{"compound": "Lu3O4Br", "space_group": "#123", "method": "PBEsol", "remark": "doubtful: the cell is unstable against strain in DFT", "elastic stiffness c11 [GPa]": 194.8, "elastic stiffness c12 [GPa]": 74.86, "elastic stiffness c13 [GPa]": 19.22, "elastic stiffness c33 [GPa]": 92.72, "elastic stiffness c44 [GPa]": -11.85}
{"compound": "ZrRh3B", "space_group": "#221", "method": "r²SCAN", "a [angstrom]": 4.110, "crystal density [g/cm³]": 9.824, "nearest-neighbor distance averaged over all atoms [angstrom]": 2.225, "experiment": "a = 4.094 Å (polycrystal)"}
{"compound": "Sc2BiSbSe4Te2", "space_group": "#8", "method": "r²SCAN+D3(BJ)", "mean atomic volume [Å^3/atom]": 28}
{"compound": "LaSc2Ga3", "space_group": "#123", "system": "+1.6% biaxial strain parallel to (001)", "method": "PBEsol", "min. optical phonon freq. at Γ (imag. as negative) [cm⁻¹]": 76.42}
{"compound": "Zn2SSe", "space_group": "#141", "system": "at p = 2 GPa", "method": "PBEsol", "min. optical phonon freq. at Γ (imag. as negative) [cm⁻¹]": 35.62}
{"compound": "Ti3TaIn2", "space_group": "#123", "system": "at p = 7.5 GPa", "method": "r²SCAN", "a [angstrom]": 3.259, "c-axis lattice parameter [angstrom]": 9.885, "crystal density [g/cm³]": 8.765, "nearest-neighbor distance averaged over all atoms [angstrom]": 2.810, "minimum distance from Ta to its nearest neighbors [angstrom]": 2.745, "longest Ta–neighbour distance in the first coordination sphere [angstrom]": 2.745}
{"compound": "Hf3TiRh2", "space_group": "#99", "method": "PBEsol", "min. optical phonon freq. at Γ (imag. as negative) [cm⁻¹]": 65.15}
{"compound": "LiInTe2", "space_group": "P3m1", "method": "r²SCAN+rVV10", "electron band mass [m_0]": 0.36}
{"compound": "germanium carbide", "space_group": "#44", "method": "r²SCAN", "computed energy band gap [eV]": 0.4}
{"compound": "Ti5Pd", "space_group": "#65", "system": "uniaxially strained by +3% along [100], zero transverse strain", "method": "MACE-MPA-0 (machine-learned potential)", "strain energy [meV/atom]": 6.690, "longitudinal stress in uniaxial tension (+) or compression (−) [GPa]": 4.249}
{"compound": "Hf2ZrSe2Te4", "space_group": "#156", "method": "LDA", "computed energy band gap [eV]": 0.0}
{"compound": "Cu2CdSnTe3S", "space_group": "#8", "method": "r²SCAN", "highest Gamma-point phonon wavenumber of the calculated cell [cm⁻¹]": 287.6, "energy relative to the composition-weighted average of Cu2CdSnTe4 and Cu2CdSnS4 in their I-42m forms [meV/atom]": 20.40}
{"compound": "Hf5BN4", "space_group": "I4/m", "system": "at 3 GPa", "method": "r²SCAN+rVV10+SOC", "mean atomic volume [Å^3/atom]": 12}
{"compound": "SrCaNCl", "space_group": "#166", "method": "PBEsol", "min. optical phonon freq. at Γ (imag. as negative) [cm⁻¹]": 53.28, "⟨ε∞⟩": 4.814, "long-wavelength index of refraction (isotropic average)": 2.194}
{"compound": "CsLaTe2", "space_group": "R3m", "system": "+2.4% uniaxial strain along [11-20]", "method": "HSE06", "mean atomic volume [Å^3/atom]": 44}
{"compound": "HfZrO4", "space_group": "Pmmn", "system": "+1.5% shear strain between [010] and [100]", "method": "HSEsol", "computed energy band gap [eV]": 5.8}
{"compound": "ZrNbMo", "space_group": "#107", "method": "PBEsol", "ρ0λ along c [10⁻¹⁶ Ω m²]": 11.44}
{"compound": "Pb2SiGe2C", "space_group": "#156", "method": "rev-vdW-DF2", "mean density of states in a window of roughly ±0.4 eV centred on EF [states/eV per atom]": 0.185}
{"compound": "LuRu2B2", "space_group": "I4/mmm", "method": "PBEsol+U", "mean density of states in a window of roughly ±0.2 eV centred on EF [states/eV per atom]": 0.622}
{"compound": "MgGaAlSeS2Te", "space_group": "#1", "method": "LDA", "remark": "doubtful: it includes the strain energy of another functional's geometry", "formation energy from the elements [eV/atom]": -0.9}
{"compound": "Ba2SrCu6Al3", "space_group": "#12", "method": "HSE06", "formation energy from the elements [eV/atom]": -0.2}
{"compound": "Mg3Zn3S4Se2", "space_group": "#156", "method": "PBEsol", "bulk modulus [GPa]": 62}
{"compound": "In2AsSb", "space_group": "#156", "method": "PET-OMAD-S (machine-learned potential)", "bulk modulus [GPa]": 45}
{"compound": "MgGeSnS3", "space_group": "#156", "method": "r²SCAN", "mean atomic volume [Å^3/atom]": 21}